NiAg8In5 (Amm2), at 10 GPa; LDA; average DOS within approximately ±0.4 eV of the Fermi level 0.317 states/eV per atom
tetragonal CoLaGe (#129), spins alternating (001) planes; HISS; average DOS within approximately ±0.4 eV of the Fermi level 0.367 states/eV per atom; maximum spin magnetic moment on a single atom 1.861 μB
ZrCd2 (I41/amd), -1.5% biaxial strain in the (001) plane; r²SCAN; average DOS within approximately ±0.4 eV of the Fermi level 0.847 states/eV per atom; energy difference ΔE with respect to the unstrained lattice 3.136 meV atom⁻¹; ⟨σ_∥⟩ (tension positive) -1.415 GPa
monoclinic Bi2GaMgPd8Mn4 (#12); r²SCAN; average DOS within approximately ±0.4 eV of the Fermi level 0.360 states/eV per atom; spin polarisation near the Fermi level -10.84 %; Hill-averaged shear modulus G_H 25.05 GPa; Young's modulus E in the Hill approximation 69.97 GPa; maximum spin magnetic moment on a single atom 4.297 μB; ν_VRH 0.397
SrCuNiP2 (F222), F222 order; r²SCAN; average DOS within approximately ±0.4 eV of the Fermi level 0.325 states/eV per atom; energy difference ΔE with respect to the I-4m2 ordered configuration -4.961 meV atom⁻¹
trigonal W3NbSe7Te (#156); GFN1-xTB (tight binding); average DOS within approximately ±0.4 eV of the Fermi level 0.374 states/eV per atom
orthorhombic NiW4MoTa6 (#44); PBEsol; average DOS within approximately ±0.4 eV of the Fermi level 0.711 states/eV per atom
La3Cu4In4 (I-43m); r²SCAN; average DOS within approximately ±0.4 eV of the Fermi level 0.451 states/eV per atom
orthorhombic Ni5CoFe4Mn2 (#25), +1% uniaxial strain along [010]; PBEsol; average DOS within approximately ±0.4 eV of the Fermi level 1.159 states/eV per atom; spin polarisation near the Fermi level 11.13 %; maximum spin magnetic moment on a single atom 2.530 μB; energy difference ΔE with respect to the unstrained lattice 0.808 meV atom⁻¹; uniaxial stress σ (positive in tension) 2.311 GPa
monoclinic Ag3Au8 (#12), +3% biaxial strain in the (001) plane, other dimensions held; PBEsol; average DOS within approximately ±0.4 eV of the Fermi level 0.277 states/eV per atom; energy difference ΔE with respect to the unstrained lattice 28.77 meV atom⁻¹; ⟨σ_∥⟩ (tension positive) 8.182 GPa
trigonal W2Pb2S3Se5 (#156); rMGGAC; average DOS within approximately ±0.4 eV of the Fermi level 0.420 states/eV per atom
trigonal Cr3W3C2N4 (#156); HSE06; average DOS within approximately ±0.4 eV of the Fermi level 0.335 states/eV per atom; spin polarisation near the Fermi level 26.22 %; maximum spin magnetic moment on a single atom 2.682 μB
rhombohedral SnIn3Sc3Se8 (#166); r²SCAN; average DOS within approximately ±0.4 eV of the Fermi level 0.141 states/eV per atom
monoclinic C8H8Sb2Se2 (#15), at 3 GPa; EV93; average DOS within approximately ±0.4 eV of the Fermi level 0.164 states/eV per atom
tetragonal FeScGe (#139), spins ferromagnetic; PBEsol+SOC; average DOS within approximately ±0.4 eV of the Fermi level 0.622 states/eV per atom; maximum spin magnetic moment on a single atom 0.311 μB; maximum absolute m_orb over all atomic sites 0.015 μB [observed: FeScGe (hexagonal Fe2P-type, P-62m): ordered moment = 0.53 μB (single crystal, for Fe, 4 K, single-crystal neutron diffraction)]
orthorhombic PdNbSi (#62); r²SCAN; average DOS within approximately ±0.4 eV of the Fermi level 0.528 states/eV per atom